Sc8Si3C3 (space group C2)
functional: r2SCAN meta-GGA
ω_max(Γ) of the simulation cell: 554.6 cm^-1

Zn3CdSe4 (space group P-43m)
functional: DFT (PBEsol)
ω_max(Γ) of the simulation cell: 210.9 cm^-1
mixing energy relative to ZnSe and CdSe in the F-43m structure: 12.28 meV atom⁻¹

Co3Si (space group Pm-3m)
functional: PET-OMat-S (machine-learned potential)
ω_max(Γ) of the simulation cell: 342.7 cm^-1

L12 scandium trialuminide (space group Pm-3m)
functional: DFT (PBEsol)
ω_max(Γ) of the simulation cell: 345.3 cm^-1
Poisson's ratio νH in the Hill approximation: 0.178
longitudinal sound velocity vl (polycrystalline): 7.890 km s⁻¹
polycrystalline transverse sound velocity: 4.939 km s⁻¹
Debye temperature from elastic constants: 631.0 K
experimental value: Poisson's ratio 0.201

ordered K0.75Rb0.25ClF (space group Amm2)
functional: r2SCAN meta-GGA
ω_max(Γ) of the simulation cell: 435.1 cm^-1
mixing energy relative to RbClF and KClF in the I4/mmm structure: 4.955 meV atom⁻¹

ordered La2S2Te0.5Se0.5 (space group C2/m)
functional: AM05
ω_max(Γ) of the simulation cell: 291.6 cm^-1
mixing energy relative to La2S2Te and La2S2Se in the Immm structure: 8.418 meV atom⁻¹

GeS2 (germanium(IV) sulfide) (space group P21)
functional: HSE06 hybrid DFT
ω_max(Γ) of the simulation cell: 444.1 cm^-1

TiAuGa2 (space group P4/mmm)
functional: PET-MAD-S 1.6 (machine-learned potential)
ω_max(Γ) of the simulation cell: 252.1 cm^-1